Computed values

1. PbMgKCs (P2$_{1}$/m, #11): DFT-PBEsol polycrystalline shear modulus in the Voigt-Reuss-Hill approximation 6.31 GPa, VRH Young's modulus 16.00 GPa, Voigt-Reuss-Hill Poisson ratio ν$_{VRH}$ 0.268
2. MnRh2S4 (I41/amd), Al substituting for Rh, 1 in 8: DFT (LDA) (remark: doubtful: it includes the strain energy of another functional's geometry) substitution energy E$_{sub}$ -1.7 eV
3. NbZrHfS$_{6}$, V$_{\mathrm{Hf}}^{0}$ defect in a sheet, 36-atom supercell, referenced to the pure elements: SG4 (remark: doubtful: it includes the strain energy of another functional's geometry) defect formation enthalpy ΔH$_{f}$ 5.2 eV
4. ordered W$_{0.75}$Mo$_{0.25}$Se$_{1.5}$Te$_{0.5}$ (Imm2, #44), Mo$_{\mathrm{Te}}^{0}$ defect, 24-atom supercell: PBEsol+DMFT largest long-lived d-shell local moment in the paramagnetic state 1.559 μB, max. d-shell μ$_{inst}$ 2.252 μB
5. ZrMg$_{6}$O$_{8}$ (Fm$\bar{3}$m, #225), S$_{\mathrm{O}}$ defect (5-fold site), 1 of 32 replaced: rMS-RPBEl (remark: doubtful: it includes the strain energy of another functional's geometry) substitution energy E$_{sub}$ 3.5 eV
6. β-MoMgO$_{4}$: DFT-HSE06 calculated largest energy gap near the Fermi level 5.148 eV, calculated gap between the highest occupied and lowest unoccupied levels 5.148 eV; vs lab value: band gap = 4.97 eV (single crystal, optical absorption edge)
7. InGaPAs (R3m), neutral Ga vacancy (site 4 of 4), 48-atom cell, from the pure elements: r2SCAN+D3(BJ) (remark: doubtful: it includes the strain energy of another functional's geometry) defect formation enthalpy ΔH$_{f}$ 4.0 eV
8. AlGa$_{4}$Zn$_{3}$Ca$_{2}$ (P$\bar{4}$m2, #115), Zn$_{\mathrm{i}}^{0}$ defect, 30-atom supercell: r2SCAN+SOC density of states within about 0.4 eV of the Fermi energy 0.225 states/eV per atom
9. AlRuBa$_{2}$O$_{6}$ (Fm$\bar{3}$m, #225), V$_{\mathrm{Ba}}^{0}$ defect, 30-atom supercell: PBEsol+DMFT (remark: not the ground state) largest long-lived d-shell local moment in the paramagnetic state 2.185 μB, max. d-shell μ$_{inst}$ 2.553 μB
10. CdPbAsSb (Cm): DFT-PBEsol bulk modulus B$_{0}$ 42 GPa
11. KN$_{3}$(10$\bar{1}$0) slab (R$\bar{3}$m, #166), 10.7 Å thick: LAK electron affinity χ 1.5 eV
12. In$_{9}$LaCa$_{2}$ (P4/mmm, #123), Sc$_{\mathrm{Ca}}$ defect, 1 of 4 replaced: DFT-r2SCAN density of states within about 0.4 eV of the Fermi energy 0.471 states/eV per atom
13. MoO$_{2}$(111) slab (Fm$\bar{3}$m, #225), 8.5 Å thick: TASK VBM depth below vacuum 4.9 eV
14. Cs2SiH6 (P-3m1), (11-20) surface, 8.6 Å film: DFT-HSE06 separation of the film's two opposite outermost atomic planes 7.934 Å, smallest interatomic separation 1.555 Å
15. YScAlIn3Te6 (C2): DFT-r2SCAN heat of formation -0.8 eV atom⁻¹
16. GaMn$_{2}$W(110) slab (P4/mmm, #123), 6.3 Å thick: DFT-HSE06 calculated bandgap energy 0.0 eV